DFT (r2SCAN) gives Al1 B2 N2 Sb1 [No. 8] a calculated band-gap energy of 0.45 eV.
HSE06@PBE gives antimony sulfoiodide [No. 11] (-0.5% axial strain in the [100] direction) a calculated band-gap energy of 2.00 eV. Experiment gives unstrained SbSI (phase not stated) an optical gap of 1.95 eV (single crystal, light polarized perpendicular to spontaneous polarization, optical absorption).
B3PW91 predicts that Al1 B3 P4 [No. 215] (+1% axial strain in the [111] direction) has a calculated band-gap energy of 2.21 eV.
hybrid DFT (HSE06) predicts that Al3 B1 N4 [No. 156] has a calculated band-gap energy of 5.52 eV.
GW (G0W0 from PBE) gives MgGeN2 [R-3m] (+1.6% uniaxial strain along [0001]) a calculated band-gap energy of 3.26 eV. As measured, MgGeN2 (Pna21) has a band gap of 4.28 eV (film, optical transmittance).
DFT (r2SCAN) predicts that Co3 Pt1 Si4 [No. 146] (applied [11-20]–[0001] shear of +3.38%) has a calculated band-gap energy of 0.00 eV.
HSE06@PBE predicts that B1 In1 N2 [No. 189] has a calculated band-gap energy of 2.22 eV.
HSE06@PBE gives Al3 Bi1 O6 [No. 8] a calculated band-gap energy of 1.35 eV.
PBE0@PBE predicts that rock-salt magnesium oxide (under 6 GPa) has a calculated band-gap energy of 7.68 eV. Experimentally, MgO (Fm-3m) at ambient pressure has a band gap of 7.8 eV (direct).
HSE06@PBE gives Ca1 S1 Sr1 Te1 [No. 160] (-2% axial strain in the [0001] direction) a calculated band-gap energy of 2.50 eV.
DFT-PBEsol gives Hf4SnGeSi2O16 [P-4m2] (+1.6% uniaxial strain along [001]) a calculated band-gap energy of 3.50 eV.
hybrid DFT (HSE06) predicts that Hf1 S1 Se1 [No. 156] (+1% equibiaxial strain in (0001)) has a calculated band-gap energy of 1.38 eV.
HSE06@PBE gives rhombohedral tungsten disulfide (-3.6% biaxial strain in (0001), no Poisson relaxation) a calculated band-gap energy of 1.33 eV. As measured, unstrained WS2 (3R, R3m) has an optical gap of 2.07 eV.
HSE06@PBE gives Ga2SeS [P-6m2] a calculated band-gap energy of 1.82 eV.
hybrid DFT (HSE06) gives Li2HfMoO6 [R3] (+0.8% biaxial strain in the (0001) plane) a calculated band-gap energy of 4.54 eV.
HSE06@PBE predicts that Cd1 Cl1 Cs1 I2 [No. 47] (-0.5% equibiaxial strain in (010)) has a calculated band-gap energy of 2.50 eV.
HSE06@PBE predicts that indium niobate [No. 65] (-1% equibiaxial strain in (001)) has a calculated band-gap energy of 4.13 eV.
DFT-PBEsol gives O5 Ta1 V1 [No. 6] (remark: doubtful) a calculated band-gap energy of 0.79 eV.
hybrid DFT (HSE06) predicts that wurtzite gallium nitride has a calculated band-gap energy of 3.24 eV. When GaN (P63mc) is measured, the band gap is 3.39 eV (2H, direct).
DFT (LDA) predicts that Al1 N3 Sc2 [No. 164] (under 3 GPa) has a calculated band-gap energy of 0.28 eV.
DFT (LDA) gives KCr3O8 [C2/m] (+1% uniaxial strain along [001]) (remark: doubtful: the gap is so narrow that the bands may be crossed or inverted) a calculated band-gap energy of 0.10 eV.
rSCAN gives C4 Mo3 W1 [No. 25] a calculated band-gap energy of 0.00 eV.
hybrid DFT (HSE06) gives selenium tetrafluoride [No. 19] a calculated band-gap energy of 5.51 eV.
DFT (LDA) gives Al3 In1 P4 [No. 215] (+1% equibiaxial strain in (001)) a calculated band-gap energy of 1.51 eV.
DFT-PBEsol predicts that rhombohedral potassium niobate [No. 160] has a calculated band-gap energy of 2.13 eV.
rSCAN predicts that Cd1 N2 Si1 [No. 160] (under 16 GPa) (remark: doubtful: so small a gap may close between the k-points) has a calculated band-gap energy of 0.09 eV.
hybrid DFT (HSE06) predicts that AuBiS2 [P3m1] (on the lattice of AuInS2) has a calculated band-gap energy of 0.00 eV.
DFT (LDA) predicts that In3AlB2P6 [Cm] (at 2.5 GPa) has a calculated band-gap energy of 0.00 eV.
HSE06@PBE predicts that O8 Si3 Sn1 [No. 65] (+2.4% axial strain in the [100] direction) has a calculated band-gap energy of 5.25 eV.
TPSS gives Cd1 Mg1 Te2 [No. 123] a calculated band-gap energy of 0.00 eV.
GFN1-xTB (tight binding) predicts that C3 Ge3 Pb1 Si5 [No. 156] (+0.75% axial strain in the [1-100] direction) has a calculated band-gap energy of 0.00 eV.
hybrid DFT (HSE06) gives Ge7 Si4 Sn3 [No. 160] (+1.5% equibiaxial strain in (0001)) a calculated band-gap energy of 0.00 eV.